formula; symmetry; case; expt.; method; result
braggite PdPt₃S₄; -; -; -; r2SCAN shifted to the HSE06 gap; "RI at 589 nm (polarization ⊥ c) 4.41; index of refraction along c at a wavelength of 589 nm 5.04"
orthorhombic Ac₂B₃Na₃O₉; Amm2; -; -; r2SCAN shifted to the HSE06 gap; "direct absorption edge (α = 1 μm⁻¹) 5.64 eV; theoretical optical absorption onset relative to Eg 0.45 eV; direct absorption edge (α = 10 μm⁻¹) 7.64 eV; absorption coefficient at 589 nm from direct transitions 0.00 per μm; ideal solar cell efficiency for a 0.5 μm thick absorber with direct absorption only 0.0 %"
orthorhombic Ca₄P₅Pd₅; Cmcm; -; -; r²SCAN; "Ca 3d projected DOS at the Fermi level (states/eV per Ca atom) 0.20; Pd 4d projected DOS at the Fermi level (states/eV per Pd atom) 0.29; P 3p projected DOS at the Fermi level (states/eV per P atom) 0.42"
triclinic MnO₂Rb; P1̄; -; -; r2SCAN+U; formation energy from the elements -1.9 eV atom⁻¹
Sc2Cu2In; P42/mnm; -; -; r²SCAN; "free-carrier plasma energy without interband screening 3.18 eV; unscreened plasma energy (minimum over polarisation directions) 2.58 eV; energy of the lowest-lying plasmon 13.16 eV; −ε1/ε2 at 633 nm 0.13; solar absorptivity of the opaque material 42 %; luminous transmittance T_lum for a 10 nm thin film 26 %"
triclinic FeLi₄O₁₂Te₂W; P1; -; -; r2SCAN+U; formation energy from the elements -1.8 eV atom⁻¹
triclinic C₁₀H₁₀O₄S₂; P1̄; -; volume 10.29 Å³/atom (296 K, diffraction); r2SCAN+rVV10; volume 10 Å^3/atom
orthorhombic AgMg₃Sc₂; Pmm2; -; -; r²SCAN; "electric field gradient Vzz at Ag 6.61 ×10²¹ V/m²; EFG asymmetry parameter η at the Ag site 0.40"
tetragonal La₂Pd₃ScSn₄; P4̄m2; -; -; r²SCAN; Fermi-level density of states 0.40 per eV per atom
orthorhombic HfSb₄Sc₃; Cmmm; -; -; r2SCAN+rVV10; barycentre of the filled part of the Sb 5p band referenced to the Fermi energy -3.13 eV
orthorhombic AgCu₂La₂; Cmmm; -; -; r²SCAN; "wavelength at the reflectance minimum 430 nm; dip reflectance 40 %"
Ag2NiTi2Se6; P-31m; -; -; r²SCAN; largest magnetic moment from the spin density integrated over an atomic sphere 1.26 Bohr magnetons
triclinic Ca(HSeO₃)₂·H₂O; P1̄; -; -; r²SCAN; "pressure coefficient of the band gap dE_g/dP -28.4 meV/GPa; theoretical slope of Eg versus the natural logarithm of volume 0.92 eV; theoretical direct band gap deformation potential ∂Eg,dir/∂ln V 0.63 eV; bulk modulus −V(∂P/∂V) 32.3 GPa"
monoclinic Ba₂GaPd₆Sn; C2/m; -; -; r²SCAN; D(EF) with spin-orbit interaction 0.35 per eV per atom
tetragonal Mo5Si3; I4/mcm; -; formation enthalpy -285 kJ/mol (298 K); r²SCAN; formation energy from the elements -0.4 eV atom⁻¹
hexagonal CuGaMg₃PdY₃; P6̄; -; -; r²SCAN; "bandwidth of hyperbolic dispersion 0.00 eV; mean imaginary part of the interband dielectric function from 800 to 2500 nm 36"
tetragonal CaPd₂Y₂; P4/mbm; -; -; r²SCAN; "nearest-neighbour Pd–Pd distance 2.95 Å; nearest-neighbour Y–Pd distance 3.02 Å; nearest-neighbour Ca–Pd distance 3.09 Å"
hexagonal BGe₃Zr₅; P6₃/mcm; -; -; r²SCAN; "electric field gradient Vzz at Ge -7.66 ×10²¹ V/m²; EFG asymmetry parameter η at the Ge site 0.99; absolute value of the nuclear quadrupole coupling constant of germanium 36.3 MHz; max. NQR freq. (Ge) 5.54 MHz; electric field gradient Vzz at B 0.58 ×10²¹ V/m²; EFG asymmetry parameter η at the B site 0.00"
monoclinic Cs₂PaRbSe₄; P2/m; -; -; r2SCAN+rVV10; "E_hull 0.0 meV per atom; E_coh per atom 4.07 eV atom⁻¹; density ρ 5.05 g cm⁻³; ΔEf with SOC -1.571 eV atom⁻¹"
BaMgAl2Si; Imm2; -; -; r²SCAN; "nearest-neighbour Al–Si distance 2.56 Å; nearest-neighbour Mg–Si distance 2.73 Å; nearest-neighbour Ba–Si distance 3.49 Å"
LaPd4Sn12; Im-3; 119Sn Mössbauer spectrum; -; r²SCAN; "chemical isomer shift of tin relative to SnO₂ or CaSnO₃ 2.22 mm/s; QS(Sn) -0.85 mm/s; electric field gradient Vzz at Sn 9.96 ×10²¹ V/m²; EFG asymmetry parameter η at the Sn site 0.43"
V4Al3; I4/mmm; -; -; r²SCAN; "σ_abs/V for a small spherical nanoparticle in water at λ = 400–700 nm 9.7 μm²/μm³; σ_abs/V for a small spherical nanoparticle in water at λ = 700–1350 nm 4.3 μm²/μm³"
triclinic F₃O₃V₂; P1; -; -; r2SCAN+U; formation energy from the elements -2.7 eV atom⁻¹
monoclinic GeLu₂O₅; C2/c; -; -; r²SCAN; "Bader partial charge averaged over Lu sites 2.24 e; Bader partial charge averaged over Ge sites 2.46 e; Bader partial charge averaged over O sites -1.39 e"
orthorhombic Al₄LaRh; Pmma; -; -; r²SCAN; "Im ε_inter at ħω = 3 eV 16; Im ε_inter at ħω = 5 eV 9.6"
trigonal BrMnY; P3̄m1; -; -; r2SCAN+rVV10; formation energy from the elements -1.0 eV atom⁻¹
tetragonal B₂Ru₅V₂Zr; P4/mbm; -; -; r²SCAN; "nearest-neighbour Ru–B distance 2.14 Å; nearest-neighbour Zr–Ru distance 2.63 Å; nearest-neighbour V–B distance 2.65 Å"
tetragonal AlCuMg₁₄O₁₆; P4/mmm; -; -; r²SCAN; "nearest-neighbour Al–O distance 1.93 Å; nearest-neighbour Mg–O distance 1.95 Å; nearest-neighbour Cu–O distance 2.09 Å"
monoclinic S₆Sn₂Tl₃U; C2/m; -; -; r2SCAN+rVV10; U spin moment magnitude (with SOC) 1.12 Bohr magnetons
orthorhombic N₅NbSc₄; Immm; -; -; r²SCAN; "shear modulus 179 GPa; elastic modulus (E) 430 GPa; negative ratio of transverse to axial strain 0.20; density ρ 5.12 g cm⁻³; bulk modulus −V(∂P/∂V) 237 GPa; Ranganathan–Ostoja-Starzewski anisotropy index 0.01"
tetragonal CaPt₄Zn₈; I4/mmm; -; -; r²SCAN; "L* 85; CIE a* 0.00; CIELAB b* (+ yellow, − blue) 15; CIELAB chroma 15"
orthorhombic BiCs₅O; Immm; -; -; r2SCAN+rVV10; density ρ 4.93 g cm⁻³